DFT results

VMoNbS6 (Cm), -2% biaxial strain in the (001) plane
functional: r²SCAN+D3(BJ)
remark: without LO-TO splitting
highest phonon wavenumber at q = 0 (without LO–TO splitting): 448 1/cm

monoclinic ordered Sr0.5Ca0.5O2 (C2), -3% biaxial strain in the (001) plane
functional: PET-OMat-S (machine-learned potential)
remark: without LO-TO splitting
highest phonon wavenumber at q = 0 (without LO–TO splitting): 862 1/cm

AuGeAs2 (C2/m), -0.75% biaxial strain in the (010) plane
functional: PET-OMat-S (machine-learned potential)
remark: without LO-TO splitting
highest phonon wavenumber at q = 0 (without LO–TO splitting): 223 1/cm

hexagonal CdS, -1% uniaxial strain along [0001]
functional: r²SCAN
remark: without LO-TO splitting
highest phonon wavenumber at q = 0 (without LO–TO splitting): 297 1/cm
measured: CdS (F-43m): highest zone-centre phonon = 246 cm⁻¹ (film, 4.1 nm, 100 K, in situ resonant Raman)

monoclinic niobium tungsten sulfide (Nb3WS8) (C2/m)
functional: GFN1-xTB (tight binding)
remark: without LO-TO splitting
highest phonon wavenumber at q = 0 (without LO–TO splitting): 376 1/cm

Rb2NaZrOF5 (I4mm)
functional: SevenNet-l3i5 (machine-learned potential)
remark: without LO-TO splitting
highest phonon wavenumber at q = 0 (without LO–TO splitting): 782 1/cm

LuBr2Cl (P1)
functional: r²SCAN+rVV10
remark: without LO-TO splitting
highest phonon wavenumber at q = 0 (without LO–TO splitting): 247 1/cm

tetragonal potassium strontium tin sulfide (K2SrSnS4) (I-42m), -1.5% biaxial strain in the (001) plane
functional: r²SCAN+D3(BJ)
remark: without LO-TO splitting
highest phonon wavenumber at q = 0 (without LO–TO splitting): 336 1/cm

tetragonal intermetallic V4CrFe (P4/mmm), -1% biaxial strain in the (001) plane
functional: PBEsol
remark: without LO-TO splitting
highest phonon wavenumber at q = 0 (without LO–TO splitting): 348 1/cm

monoclinic magnesium cadmium zinc selenide (MgCdZnSe3) (Cm)
functional: PBEsol
remark: without LO-TO splitting
highest phonon wavenumber at q = 0 (without LO–TO splitting): 285 1/cm

trigonal ordered MoS0.5Te1.5 (P-3m1), -3% biaxial strain in the (0001) plane, other dimensions held
functional: BEEF-vdW
remark: without LO-TO splitting
highest phonon wavenumber at q = 0 (without LO–TO splitting): 402 1/cm

trigonal In3Al3P2Sb4 (P3m1), on the lattice of Ga3Al3P2Sb4
functional: MACE-MPA-0 (machine-learned potential)
remark: without LO-TO splitting
highest phonon wavenumber at q = 0 (without LO–TO splitting): 438 1/cm

orthorhombic VPdGeSi (Pmn21), on the lattice of HfPdGeSi
functional: r²SCAN
remark: without LO-TO splitting
highest phonon wavenumber at q = 0 (without LO–TO splitting): 297 1/cm

orthorhombic Mg2SnGeN4 (Pmn21), -1.5% uniaxial strain along [100], other dimensions held
functional: r²SCAN
remark: without LO-TO splitting
highest phonon wavenumber at q = 0 (without LO–TO splitting): 743 1/cm

cubic intermetallic CoCu4Sn (F-43m)
functional: PBEsol
remark: not the ground state; without LO-TO splitting
highest phonon wavenumber at q = 0 (without LO–TO splitting): 374 1/cm

monoclinic MnZnP2O7 (C2)
functional: SevenNet-l3i5 (machine-learned potential)
remark: without LO-TO splitting
highest phonon wavenumber at q = 0 (without LO–TO splitting): 1046 1/cm